Computed values

Crystal & Space group & System & observed & Functional & Result \\
\hline
lanthanum fluorosulfide (LaSF) & No. 194 & S_i^{0} center, 24-atom supercell & undoped LaSF (P4/nmm): optical gap 2.8 eV (at an unstated temperature) & DD-r²SCANH & computed widest gap in the density of states around EF 3.106 eV; computed HOMO-LUMO energy gap ΔEHL 3.106 eV \\
CrSc2H6 & No. 225 & (111) face, thickness t = 11.2 Å & - & HISS & ionisation energy 3.67 eV \\
Ti2TaIr & - & (110) film, about 9 Å thick, with Ni for the outermost Ir & - & PBEsol & average DOS within approximately ±0.2 eV of the Fermi level 1.060 states/eV per atom \\
Sn2Pd2La & No. 12 & (100) face, thickness t = 8.4 Å & - & PBEsol & vacuum work function 4.12 eV \\
rutile vanadium dioxide & No. 136 & F_O center, substitution level 1/16 & - & r2SCAN & average DOS within approximately ±0.4 eV of the Fermi level 0.362 states/eV per atom; near-EF spin polarization 99.53 %; net μ_spin per cell 9 μB; maximum site-projected spin moment 1.149 μB \\
4H-Ag & P63/mmc & Mg substituting for Ag (site 1 of 2), 1 in 48 & - & PET-OMAD-S (machine-learned potential) & substitution energy E_sub -0.66 eV \\
Ir2HfMg & No. 123 & - & - & HISS & computed band gap 0.00 eV \\
Ti4N2PSb & No. 187 & C_P center, substitution level 1/4 & - & r2SCAN & average DOS within approximately ±0.4 eV of the Fermi level 0.563 states/eV per atom \\